DFT results

BEEF-vdW run on monoclinic Hf2SnTe6 (C2/m) finished: formation energy = -0.54 eV per atom
HSE run on FeGe2SeTe2 (C2/m) (remark: doubtful: the cell's symmetry or starting geometry may have kept it from a lower structure) finished: largest spin moment on one atom = 3.433 μB
GGA-PBEsol run on CoPd4Ni2Cu (P4mm), +2% biaxial strain in the (001) plane, other dimensions held finished: mean distance to the nearest neighbour = 2.615 Å, shortest distance from Pd to its first shell of neighbours = 2.607 Å, longest distance from Pd to its first shell of neighbours = 2.725 Å
HSE run on tetragonal Cs2SF2Br4 (I4/mmm) finished: calculated band gap = 2.35 eV
rev-vdW-DF2 run on hexagonal ordered InTe0.5Se0.5 (P-6m2) finished: volume = 33.1 Å³ per atom
MS1 run on orthorhombic AlB3N4 (Amm2) finished: mean electron effective mass = 0.62 electron masses
GGA-PBEsol run on monoclinic BaCaZnSe3 (Cm) finished: hole mass (harmonic mean over directions) = 0.471 m_e, energy relative to the Cmcm order = 80.29 meV/atom
PET-OMat-S (machine-learned potential) run on TiCr2RuC2 (P63/mmc) finished: shear modulus (Hill average) = 112.4 GPa, Young's modulus (Hill average) = 294.8 GPa, elastic constant C11 = 455.5 GPa, elastic constant C12 = 161.6 GPa, elastic constant C13 = 163.6 GPa, elastic constant C33 = 456.3 GPa
HSE run on orthorhombic Ta3Mo5 (Imm2), under an applied pressure of 2 GPa finished: calculated band gap = 0.00 eV
LAK run on tetragonal SrCrF4 (I4/mcm), ferromagnetic (101) planes stacked antiferromagnetically finished: largest spin moment on one atom = 3.703 μB
v2-sregTM run on rhombohedral Sc2NiInO6 (R3) finished: density of states within about 0.2 eV of the Fermi level = 0.344 states/eV per atom, spin polarisation near the Fermi level = 100 %, largest spin moment on one atom = 0.907 μB
r2SCAN+rVV10 run on monoclinic HfMoZr4N6 (Pm), uniaxially strained by +1.2% along [001] finished: volume = 11.6 Å³ per atom
MACE-MPA-0+D3(BJ) (machine-learned potential) run on orthorhombic SiSe2 (remark: without LO-TO splitting) finished: highest zone-center phonon frequency = 451 cm⁻¹ [experimental value: highest zone-centre phonon 515 cm⁻¹ (bulk chain structure of edge-sharing tetrahedra, Raman)]
HSE06+D3 run on α-N (Pa-3), at 2 GPa finished: lattice constant a = 5.135 Å, density = 1.375 g/cm³, mean distance to the nearest neighbour = 1.101 Å, shortest distance from N to its first shell of neighbours = 1.101 Å, longest distance from N to its first shell of neighbours = 1.101 Å, change in volume = -20.64 % [experimental value: N2 (Pa-3) at ambient pressure: a = 5.64 Å (experimental structure quoted from Wyckoff); N2 (solid, Pa-3) at ambient pressure: density 1.026 g/cm³ (solid, low temperature)]
DFT-LDA run on trigonal MgCoZn4O6 (P3) finished: density of states within about 0.4 eV of the Fermi level = 0.262 states/eV per atom, spin polarisation near the Fermi level = -95.14 %, largest spin moment on one atom = 2.500 μB
r2SCAN+rVV10 run on C6HBr2N3O6 (C2), at 1.5 GPa finished: volume = 12.6 Å³ per atom [experimental value: C6HBr2N3O6 (C2) at ambient pressure: volume 14.61 Å³/atom (296 K, diffraction)]